DFT results

With DFT-LDA, we obtain for Ba2YTaF12 (space group C222) an atomic volume of 15 Å^3/atom.

With r2SCAN meta-GGA, we obtain for TaNbN2 (space group P3m1) (at 5 GPa) an atomic volume of 13 Å^3/atom.

Calculations on CaCu5-type Co$_5$La with DFT (PBEsol) yield an atomic volume of 14 Å^3/atom. As measured, it has a volume of 14.96 Å³/atom (diffraction).

Calculations on TiTaSi2 (space group P-6m2) (+2.4% uniaxial strain along [001]) with DFT (PBEsol) yield an atomic volume of 15 Å^3/atom.

With PET-MAD-S 1.6+D3(BJ) (machine-learned potential), we obtain for Cd2SeTe (space group P-4m2) an atomic volume of 31 Å^3/atom.

With MACE-MPA-0 (machine-learned potential), we obtain for FeCr2S2Se2 (space group C2/m) an atomic volume of 18 Å^3/atom.

Calculations on ordered Mg$_{0.5}$Zn$_{0.5}$O (space group No. 160) (ε$_{biax}$ = +1.2% in the (0001) plane) with PBEsol+D3(BJ) yield an atomic volume of 12 Å^3/atom.

Calculations on Nb (at a pressure of 9 GPa) with EAM (force field) yield an atomic volume of 17 Å^3/atom. In experiments on Nb (Im-3m) at ambient pressure, the volume is 18.56 Å³/atom (diffraction).

With DFT (PBEsol), we obtain for the titanium tantalum carbide TiTaC$_2$ (space group No. 123) an atomic volume of 10 Å^3/atom.

With optB86b-vdW, we obtain for the ruthenium nickel silicide RuNi$_2$Si$_6$ (space group No. 71) an atomic volume of 14 Å^3/atom.

With PBEsol+SOC, we obtain for ordered Sn$_{0.25}$Ge$_{0.75}$ (space group No. 115) (ε$_{biax}$ = +2% in the (110) plane) an atomic volume of 27 Å^3/atom.

Calculations on intermetallic MnCo$_3$ (space group No. 221) with PW91 (remark: doubtful) yield an atomic volume of 10 Å^3/atom.

With PET-OMat-S (machine-learned potential), we obtain for AsTe (space group No. 225) (ε$_{biax}$ = +1% in the (111) plane) an atomic volume of 26 Å^3/atom.

Calculations on the titanium bismuth aluminum oxide Ti$_2$BiAlO$_6$ (space group No. 123) (at a pressure of 2.5 GPa) with MACE-MPA-0 (machine-learned potential) yield an atomic volume of 12 Å^3/atom.

With AM05, we obtain for Na3Ag2Cl5 (space group C2/m) (-0.75% uniaxial strain along [001]) an atomic volume of 22 Å^3/atom.

With PET-OMat-S (machine-learned potential), we obtain for Sr3Ti2HfO9 (space group P4/mmm) an atomic volume of 13 Å^3/atom.

Calculations on the magnesium zinc oxide MgZn$_2$O$_3$ (space group No. 44) (under uniaxial strain of -2% in the [010] direction) with rigid-ion Morse (force field) yield an atomic volume of 12 Å^3/atom.

With MACE-MPA-0+D3(BJ) (machine-learned potential), we obtain for VBrCl (space group No. 8) (under uniaxial strain of +1% in the [100] direction) an atomic volume of 23 Å^3/atom.

Calculations on SrCaHf2O6 (space group P4/mmm) with MACE-MPA-0+D3(BJ) (machine-learned potential) yield an atomic volume of 14 Å^3/atom.

With PBE+rVV10L, we obtain for intermetallic NbAg (space group No. 65) an atomic volume of 17 Å^3/atom.

With DFT-LDA, we obtain for the niobium titanium molybdenum nitride NbTiMoN$_3$ (space group No. 38) (ε$_{biax}$ = -1.6% in the (001) plane) an atomic volume of 10 Å^3/atom.

Calculations on bixbyite Y$_2$O$_3$ with vdW-DF-cx yield an atomic volume of 15 Å^3/atom. Experiment gives it a volume of 14.90 Å³/atom (295 K, diffraction).

Calculations on the titanium platinum palladium silicide TiPtPd$_2$Si$_4$ (space group No. 6) (at a pressure of 10 GPa) with DFT-LDA yield an atomic volume of 14 Å^3/atom.

Calculations on Ca$_3$NCl$_3$ (space group No. 221) (at a pressure of 0.5 GPa) with PBE+D3(BJ) yield an atomic volume of 22 Å^3/atom.